Computed values

PtSeO3 (C2/m) was studied in the study of doping limits (r2SCAN+rVV10, against HSE06's band edges), where its Fermi-level limit for hole doping, measured upward from the top of the valence band equals -0.33 eV and its upper limit of the Fermi level under n-type doping, measured down from the CBM equals 0.89 eV.
thallium iridate (Tl2Ir2O7) (Imma) was studied in DFT-r2SCAN, where its formation energy equals -0.9 eV/atom.
Pd7Al (Fm-3m) was studied in DFT-r2SCAN, where its formation energy equals -0.3 eV/atom.
HfPt5Zn2 (I4/mmm) was studied in DFT-r2SCAN, where its K_0 equals 219 GPa.
LiZnGe3N5 (P21) was studied in DFT-r2SCAN, where its calculated E_g equals 2.4 eV.
Sr2ZnSnN2 (P4mm) was studied in DFT-r2SCAN, where its theoretical density equals 5.51 g cm⁻³, its decomposition energy ΔE_d (compound minus competing phases) equals 43 meV per atom, its cohesive energy per atom equals 3.58 eV/atom and its DOS at the Fermi level equals 0.18 per eV per atom.
Ti4TaN4 (I4/m) was studied in DFT-r2SCAN, where its modulus of rigidity equals 161 GPa and its Young modulus equals 403 GPa.
Within DFT-r2SCAN, the (10-12) facet of Hf2Zr3N4 (P-3m1) is found to have an E_vac − E_F of 2.8 eV.
Within the study of a defect in HSE06 (with r2SCAN's lattice and size correction), O on F's site in Sr2Ag2SeSF2 (P4mm) is found to have a donor ionisation energy E_C − E_D calculated with HSE06 of 1.86 eV, a defect acceptor charge transition level (CTL) relative to E_V from the HSE06 hybrid functional of 0.29 eV and a HSE06 depth of the defect's deepest level from the nearer band edge of 0.29 eV.
Within DFT-r2SCAN, TiSi2O6 (Pbcn) is found to have a formation energy of -3.1 eV/atom.
NaBiS2 (R-3m) was studied in r2SCAN+rVV10, where its modulus of rigidity equals 30 GPa and its Young modulus equals 73 GPa.
Within DFT-HSE06, SrTh3CN3 (Pm-3m) is found to have a net magnetic moment μ of 0.0 Bohr magnetons per atom.
Rb2Ba3Ag18 (R-3m) was studied in r2SCAN+rVV10, where its modulus of rigidity equals 13 GPa and its Young modulus equals 36 GPa.
Within DFT-r2SCAN, LiCoC4O4 (P-43m) is found to have a formation energy of -0.8 eV/atom.
Within r2SCAN+rVV10, La6SnTe7 (P-1) is found to have a formation energy of -1.7 eV/atom.
Within r2SCAN+rVV10, ordered TlAlW1.5Mo0.5O8 (P3m1) is found to have a formation energy of -2.3 eV/atom.
Rb18Ti4O17 (P-1) was studied in DFT-r2SCAN, where its K_0 equals 29 GPa.
Within DFT-r2SCAN, Ac2NiN (Cmcm) is found to have a K_0 of 71 GPa.
Within DFT-PBEsol, LiCuAl2 (F-43m) is found to have a calculated E_g of 0.0 eV.
Within DFT-HSE06, PbCu7W8O32 (C2) is found to have a V/N of 11 A^3/atom.
Within DFT-r2SCAN, Li4GaAl3O8 (R-3m) is found to have a net magnetic moment μ of 0.0 Bohr magnetons per atom.
Within r2SCAN+rVV10, the (10-17) facet of RaB2O4 (R-3c) is found to have a γ_surf of 0.6 J m-2.
Within DFT-r2SCAN, the (10-1) facet of Zn7Sn(SH)8Cl8 (P1) (remark: perhaps lowered by a distortion) is found to have a γ_surf of 0.2 J m-2.
CaY4Sb4Te (I4/mmm) was studied in DFT-PBEsol, where its theoretical density equals 5.78 g cm⁻³, its decomposition energy ΔE_d (compound minus competing phases) equals 22 meV per atom and its DOS at the Fermi level equals 0.13 per eV per atom.
Ba4MnO6 (I4/mmm) was studied in DFT-HSE06, where its calculated E_g equals 1.6 eV.
Within DFT-r2SCAN, Ti3Au2C2 (P-3m1) is found to have a theoretical density of 9.91 g cm⁻³, a decomposition energy ΔE_d (compound minus competing phases) of 39 meV per atom, a cohesive energy per atom of 5.89 eV/atom and a DOS at the Fermi level of 0.37 per eV per atom.
Co3Ir4Al (P4/mmm) was studied in DFT-r2SCAN, where its K_0 equals 252 GPa.
Within DFT-r2SCAN, bismuth pyrotitanate (Bi2Ti2O7) (P212121) is found to have a modulus of rigidity of 53 GPa and a Young modulus of 139 GPa.
The (101) facet of niobium pentoxide (Nb2O5) (C2/c) was studied in DFT-r2SCAN (remark: on (101), with the saddle 0.69 eV below the gas), where its activation energy for H2O dissociation from the gas phase (this run's DFT functional) equals 0.00 eV.
Within DFT-r2SCAN, scandium oxysulfide (Sc2O2S) (P21/m) is found to have a formation energy of -3.3 eV/atom. Experimentally, Sc2O2S (hexagonal, P63/mmc) has a formation enthalpy of -1828 kJ/mol (298 K).
MgSeO3·2H2O (P21/c) was studied in DFT-r2SCAN, where its modulus of rigidity equals 27 GPa and its Young modulus equals 69 GPa.
vanadium pentoxide (V2O5) (P4/n) was studied in HSEsol, where its calculated lowest direct bandgap equals 2.48 eV, its theoretical density equals 3.37 g cm⁻³ and its decomposition energy ΔE_d (compound minus competing phases) equals -29 meV per atom. Experiment gives V2O5 (Pmmn) a smallest direct gap of 2.3 eV (powder, diffuse reflectance) and a density of 3.357 g/cm³.